Calculated properties

compound & space group & case & experiment & theory & result \\
\hline
BaCaAuSb & F-43m & - & - & DFT (r2SCAN) & wavenumber of the lowest-lying optical phonon at the Brillouin zone centre (negative if imaginary) 42.88 1/cm \\
HgGa4P4Te & R3m & -3.6% biaxial strain in the (0001) plane, other dimensions held & - & DFT (PBEsol) & electronic DOS in a window of about ±0.2 eV centered on the Fermi energy 0.140 states/eV per atom; E$_{strain}$ 31.19 meV per atom; average in-plane stress (σ$_{xx}$ + σ$_{yy}$)/2 (tensile > 0) -6.589 GPa \\
Cu$_{3}$In$_{2}$YO$_{6}$ & C2/m, #12 & - & - & DFT (PBEsol) & Voigt–Reuss–Hill shear modulus 33.69 GPa; aggregate Young's modulus Y (VRH) 93.01 GPa; highest Γ-point phonon frequency of the simulation cell 658.6 1/cm; mixing energy relative to YCuO$_{2}$ and InCuO$_{2}$ in the R-3m structure 22.74 meV per atom; polycrystalline Poisson's ratio ν (Hill average) 0.380; polycrystalline longitudinal sound velocity 5.429 km s⁻¹ \\
CaRbSbCl$_{6}$ & P312, #149 & - & - & DFT (PBEsol) & wavenumber of the lowest-lying optical phonon at the Brillouin zone centre (negative if imaginary) 31.03 1/cm \\
Al$_{5}$Ni$_{4}$Rh & P4/mmm, #123 & - & - & DFT (PBEsol) & cell volume per atom 12.0 Å3/atom \\
MgPt$_{4}$Ba & F-43m, #216 & - & - & PET-OMat-S (machine-learned potential) & wavenumber of the lowest-lying optical phonon at the Brillouin zone centre (negative if imaginary) 62.74 1/cm \\
FeBa$_{2}$O$_{2}$F$_{2}$ & I4/mmm, #139 & on the lattice of Sr2FeO2F2 & - & r2SCAN-L & net spin moment 0.51 μB/atom \\
CGe2Si2 & R3m & - & - & hybrid DFT (HSE06) & cell volume per atom 16.9 Å3/atom \\
Y$_{2}$Si & R-3m, #166 & - & - & DFT (r2SCAN) & mass per unit volume 3.775 g/cc; mean distance to the closest neighbouring atom 2.844 Å; cell length a 4.122 Å; length of lattice vector c 18.46 Å; Si-site bond length averaged over the 6 nearest neighbours 2.844 Å \\
In$_{2}$Y$_{2}$BN$_{5}$ & R-3m, #166 & - & - & r2SCAN+rVV10 & harmonic mean of the directional hole effective masses 0.669 mₑ \\
LaOBr & P4/nmm, #129 & at 1.5 GPa & LaOBr (P4/nmm) at ambient pressure: band gap 5.35 eV (powder, diffuse reflectance) & hybrid DFT (HSE06) & calculated minimum direct band gap 5.201 eV \\
1T-NbSe$_{2}$ & P-3m1, #164 & - & NbSe2 (P-6m2): volume 22.24 Å³/atom (diffraction) & BEEF-vdW & cell volume per atom 23.3 Å3/atom \\